We ran rVV10 on hexagonal BrN3O3Ru (P6_3mc) (at the lattice parameters of FeN3O3Br) and found that its theoretical band gap is 0.9 eV.
We ran HISS on Zr2InN (P63/mmc) (-1% uniaxial strain along [0001]) and found that its theoretical band gap is 0.0 eV.
We ran revPBE0 on rhombohedral As4Ga3In4P3 (R3m) (at 4.5 GPa) and found that its theoretical band gap is 1.7 eV.
When α-O3W (P4/nmm) ([100]–[001] shear strain: +2.25%) is calculated with BLYP, the theoretical band gap is 0.7 eV. As measured, unstrained O3W (P21/c) has a band gap of 2.8 eV (approximate).
When orthorhombic Ag5Cr (Cmmm) is calculated with PBEsol+DMFT, the theoretical band gap is 0.0 eV.
We ran HSE06+D3(BJ) on triclinic C14H14N4O6 (P-1) and found that its theoretical band gap is 3.4 eV.
We ran PBEsol+DMFT on MoPt2Al4 (R-3m) (on the lattice of CrPt2Al4) and found that its theoretical band gap is 0.0 eV.
When cubic Al2NiRh (Fm-3m) is calculated with rSCAN, the theoretical band gap is 0.0 eV.
When monoclinic Mo2N4VZr (P2/m) (ordering with P2/m symmetry, 44% of pairs unlike) is calculated with DFT-HSE06, the theoretical band gap is 0.0 eV.
When monoclinic Ru2Si4TiW (P2/m) (at the lattice parameters of TiWNi2Si4) is calculated with DFT-r2SCAN, the theoretical band gap is 0.0 eV.
We ran DFT-HSE06 on BaCo2Si (P63/mmc) (-2.4% biaxial strain in the (0001) plane) and found that its theoretical band gap is 0.0 eV.
When Ba2Zn4Si3GeO14 (Pm) is calculated with DFT-r2SCAN, the theoretical band gap is 3.8 eV.
We ran DFT (LDA) on Cu2AgSn6 (C2/m) and found that its theoretical band gap is 0.0 eV.
We ran TASK on monoclinic Cl2O2Pb2Zn (C2/m) and found that its theoretical band gap is 3.9 eV.
We ran SCAN+rVV10 on Mn2O3 (R-3) (-1% biaxial strain in the (0001) plane) and found that its theoretical band gap is 0.0 eV. When unstrained Mn2O3 (ζ, perovskite, P-1) is measured, the band gap is 0.45 eV (direct).
When monoclinic CrIr2Mo (P2/m) (at the lattice parameters of CrFeIr2) is calculated with DFT-r2SCAN, the theoretical band gap is 0.0 eV.
When hexagonal Cr2N (at 8 GPa) is calculated with LAK, the theoretical band gap is 0.0 eV. As measured, Cr2N (P-31m) at ambient pressure has a band gap of 0 eV (metallic, no gap).
We ran evGW0@r2SCAN on monoclinic Ca2F8Ge (C2/m) (at the lattice parameters of Sr2GeF8) and found that its theoretical band gap is 10.4 eV.
We ran HSE12s on trigonal Au2Cu7 (P-31m) and found that its theoretical band gap is 0.0 eV.
When BaScAgSe3 (P21/m) (-0.8% biaxial strain in the (001) plane) is calculated with SCAN0, the theoretical band gap is 2.4 eV.
When tetragonal As2Co5Y2 (P4/mmm) is calculated with DFT-HSE06, the theoretical band gap is 0.0 eV.
We ran vdW-DF-cx on 1T-PdS2 (P-3m1) and found that its theoretical band gap is 0.0 eV. Experimentally, PdS2 (Pbca) has a band gap of 0.7 eV.
We ran HSEsol on TiSi2O6 (C2) and found that its theoretical band gap is 6.0 eV.
We ran GW (G0W0 from r2SCAN) on Pb2Zn3S5 (R3m) (at 6 GPa) and found that its theoretical band gap is 1.0 eV.